DFT results

Q: What does r2SCAN meta-GGA give for the Fe-Ga-Al-In compound Fe2Ga8AlIn (I4/m, No. 87)?
A: The energy of formation is 0.01 eV per atom.

Task: estimate the LDA (VWN) result for Mg2NF (Fd-3m).
Answer: theoretical band gap 0.85 eV

Q: What does DD-r2SCANH give for the Co_Sn defect in cubic barium stannate (Pm-3m, No. 221) (1 of 8 replaced) (remark: doubtful)?
A: The theoretical widest gap near the Fermi level is 2.624 eV.
Experimentally, undoped BaSnO3 (Pm-3m) has a band gap of 3.15 eV (powder, diffuse reflectance).

Task: estimate the PBEsol+DMFT result for the Hf_Zn defect in LiNbO3-type zinc metatitanate (R3c, No. 161) (1 of 8 replaced) (remark: doubtful: the result may have an error that comes from the set-up or the analysis).
Answer: largest lasting moment of a d shell in the paramagnet 0.073 μB and largest instantaneous moment of a d shell 1.128 μB

Task: estimate the r2SCAN meta-GGA result for the neutral O_i defect in barium gold oxide Ba5Au2O8 (I4/mmm, No. 139) (30-atom host supercell) (remark: doubtful: the moment doesn't fit the electron count, so bands are partly filled on this k-mesh).
Answer: net spin moment of the cell 1.606 μB and largest spin moment on one atom 0.669 μB

Q: What does DFT-LDA give for the Ge3SSeTe (010) surface (Cm, No. 8) (thickness t = 4.0 Å)?
A: The electron affinity is 4.05 eV.

Q: What does DFT (PBEsol) give for RbInPo (Cmcm)?
A: The volume is 40.8 Å³ per atom.

Task: estimate the DFT (PBEsol) result for the neutral O_i defect in Sr2AlNbO6 (strontium aluminum niobate) (I4/m, No. 87) (supercell size: 40 atoms, reference: pure elements).
Answer: defect formation energy 1.66 eV

Task: estimate the HSE06 hybrid DFT result for the neutral V_O defect (site 3 of 3) in Ga2O3 (gallium(III) oxide) (R3m, No. 160) (35-site supercell, μ_Ga at the Ga-rich limit) (remark: doubtful: it includes the strain energy of another functional's geometry).
Answer: defect formation energy 2.13 eV

Task: estimate the DFT (PBEsol) result for the (10-10) surface of Mg2Pd3Sb (P-3m1) (3.9 Å film).
Answer: work function 3.97 eV

Q: What does r2SCAN meta-GGA give for a (110) slab of Sc-Ag-Ga compound Sc8AgGa2 (C2/m, No. 12) (thickness t = 8.9 Å)?
A: The surface energy is 1.40 J/m².

Q: What does HSE06 hybrid DFT give for a (11-20) film of GdB2 (about 8 Å thick, with Sc for the outermost Gd)?
A: The theoretical band gap is 0.00 eV.

Q: What does TM give for the Ge_Si defect in yttrium cobalt silicide YCo2Si2 (I4/mmm, No. 139) (10% Ge-doped)?
A: The density of states within about 0.4 eV of the Fermi level is 0.580 states/eV per atom.

Q: What does HSE06 hybrid DFT give for Nb3Ru (Pm-3n)?
A: The density of states within about 0.4 eV of the Fermi level is 0.535 states/eV per atom.

Task: estimate the r2SCAN meta-GGA result for the (11-20) surface of Mg3Pd (P63/mmc) (11.5 Å film).
Answer: work function 3.87 eV

Q: What does TM give for the yttrium gold silicide YAu2Si2 (I4/mmm, No. 139)?
A: The density of states within about 0.4 eV of the Fermi level is 0.251 states/eV per atom.

Q: What does DFT-LDA give for the Hg4MgSeTe4 (010) surface (Imm2, No. 44) (thickness t = 6.8 Å)?
A: The electron affinity is 4.32 eV.

Q: What does HSE06 hybrid DFT give for the Be_Sn defect in ζ′-Au5Sn (1 of 4 replaced)?
A: The density of states within about 0.4 eV of the Fermi level is 0.231 states/eV per atom.

Task: estimate the r2SCAN meta-GGA result for the Co_Pd defect in Sc-Pd-Ag compound ScPdAg (I4mm, No. 107) (1 of 9 replaced).
Answer: lattice constant a 3.436 Å, lattice constant c 8.927 Å, mean distance from the doped site to its 14 nearest neighbours 3.006 Å and change in volume per atom -0.529 %

Q: What does HSEsol give for the (010) surface of PbBrI (Pnma) (11.2 Å film)?
A: The ionization potential is 7.16 eV.

Q: What does DFT-LDA give for the neutral V_H defect in BaHLiO (P4/nmm, No. 129) (32-atom host supercell)?
A: The net spin moment of the cell is 1 μB and the largest spin moment on one atom is 0.019 μB.

Task: estimate the HSE06 hybrid DFT result for the magnesium tin phosphide MgSnP (P4/nmm, No. 129) (remark: doubtful: it includes the strain energy of another functional's geometry).
Answer: energy of formation -0.34 eV per atom

Task: estimate the HSE06 hybrid DFT result for a (100) slab of strontium magnesium oxide SrMg2O3 (Immm, No. 71) (thickness t = 8.3 Å).
Answer: theoretical smallest direct gap 3.142 eV

Task: estimate the rVV10 result for the In_Ti defect in HfSe3TeTi (P21/m, No. 11) (1 of 4 replaced).
Answer: substitution energy 2.40 eV